DFT results

Q: What does r²SCAN give for CuCr₂S₃Cl (space group R3̄m)?
A: The formation energy is -0.97 eV/atom.

Q: What does HSE give for AlH3 (space group R-3c)?
A: The calculated least direct gap is 3.59 eV.
Experimentally, it has an optical gap of 3.72 eV (powder, UV-vis diffuse reflectance absorption edge).

Task: estimate the r²SCAN result for CsTlIn2Te4 (space group I422).
Answer: magnetic moment 0.00 μB/atom

Task: estimate the r²SCAN result for Sr2Rh (space group Fm-3m).
Answer: magnetic moment 0.00 μB/atom

Q: What does r²SCAN give for LiReOs₂ (space group Fm3̄m)?
A: The magnetic moment is 0.00 μB/atom.

Task: estimate the r2SCAN+rVV10 result for YPtBr (space group P4/nmm).
Answer: magnetic moment 0.00 μB/atom

Task: estimate the r²SCAN result for LiSr₂AlGe₂ (space group Imm2).
Answer: magnetic moment 0.00 μB/atom

Task: estimate the r²SCAN result for MnBe₃ (space group P4/mmm).
Answer: largest atomic moment 1.70 μB, magnetisation 0.00 T, size of the spin polarisation at Fermi level 0.0 % and lead of parallel spins over the best other order -15 meV per magnetic atom